As1 Mn2 Te2 (space group R-3m)
functional: r2SCAN+rVV10
calculated VBM–CBM gap: 0.00 eV

Mo1 S1 Te1 (space group R3m)
functional: HSE
calculated VBM–CBM gap: 0.94 eV

Pd5Au2Ga intermetallic (space group I4/mmm)
functional: r²SCAN
calculated VBM–CBM gap: 0.00 eV

NiIrSe6 (nickel iridium selenide) (space group P-1)
functional: HSE
calculated VBM–CBM gap: 0.89 eV

Ca5Pt intermetallic (space group C2/m)
functional: r²SCAN
calculated VBM–CBM gap: 0.00 eV

C14H16N6O4 (space group P2_1)
functional: HSE
calculated VBM–CBM gap: 4.81 eV

As1 K3 O3 S1 (space group R3c)
functional: HSE
calculated VBM–CBM gap: 4.76 eV

Ba3Ag2Ga4 intermetallic (space group C2/m)
functional: r²SCAN
calculated VBM–CBM gap: 0.00 eV

K2Ag2SnTe4 (space group Fmm2)
functional: HSE
calculated VBM–CBM gap: 0.99 eV

ordered Cd0.25Zn0.75Se (space group P-4m2)
functional: HSE
calculated VBM–CBM gap: 2.11 eV
expt.: Cd0.25Zn0.75Se (alloy, F-43m): band gap 2.46 eV (film, 15 K, photoluminescence)

RhSnAs (rhodium tin arsenide) (space group P2_1/c)
functional: HSE
calculated VBM–CBM gap: 0.00 eV

Y4AgZnAl2 intermetallic (space group R-3m)
functional: r²SCAN
calculated VBM–CBM gap: 0.00 eV

Ba2CeTiO6 (barium cerium titanium oxide) (space group C2/m)
functional: HSE
calculated VBM–CBM gap: 4.01 eV

LaRh5Si2 (lanthanum rhodium silicide) (space group Immm)
functional: r²SCAN
calculated VBM–CBM gap: 0.00 eV

AgMnIrO6 (silver manganese iridium oxide) (space group P-31c)
functional: HSE
calculated VBM–CBM gap: 0.00 eV

C6H8Cl3NO (space group P2_1/c)
functional: HSE
calculated VBM–CBM gap: 4.62 eV

BaMnTeO6 (space group P312)
functional: r2SCAN+U
calculated VBM–CBM gap: 2.96 eV

NaCrSnSe4 (sodium chromium tin selenide) (space group Pm)
functional: HSE
calculated VBM–CBM gap: 0.99 eV

Na2CuCoF6 (sodium copper cobalt fluoride) (space group P2_1/c)
functional: HSE
calculated VBM–CBM gap: 3.23 eV

Ba5Ti4MoO15 (space group Cmmm)
functional: HSE
calculated VBM–CBM gap: 0.00 eV

SrLaPt2 (space group P4/mmm)
functional: r²SCAN
calculated VBM–CBM gap: 0.00 eV

AuCl2 (gold(I,III) chloride) (space group P-1)
functional: HSE
calculated VBM–CBM gap: 1.42 eV

C6H8N2O3 (space group P-1)
functional: HSE
calculated VBM–CBM gap: 3.96 eV

LiNb3O8 (lithium triniobate) (space group C2/c)
functional: HSE
calculated VBM–CBM gap: 4.37 eV
expt.: LiNb3O8 (P21/c): band gap 3.71 eV (powder, diffuse reflectance)